First-principles data

Crystal; Symmetry; Case; Method; Remark; Average volume per atom [Å^3/atom]; expt.
ordered KMg0.5Zn0.5F3; No. 225; -; PBEsol; -; 13; -
CdMgO6Zn4; No. 156; -; PET-OMAD-S (machine-learned potential); -; 12; -
Y3LuO; Pm-3m; -; OFR2; -; 23; -
Fe2Ga2Ge; No. 12; -; SevenNet-0 (machine-learned potential); not the ground state; 14; -
gallium arsenate; No. 20; -; r2SCAN; -; 15; GaAsO4 (P3121): volume = 13.61 Å³/atom (173 K, diffraction)
Ag2HgSSe3Sn; No. 8; -; BEEF-vdW; -; 29; -
LiLu2O6Ru; No. 14; -1.6% uniaxial deformation along [010]; HSE06; -; 11; -
Hf4PZn; No. 97; -; WC; -; 18; -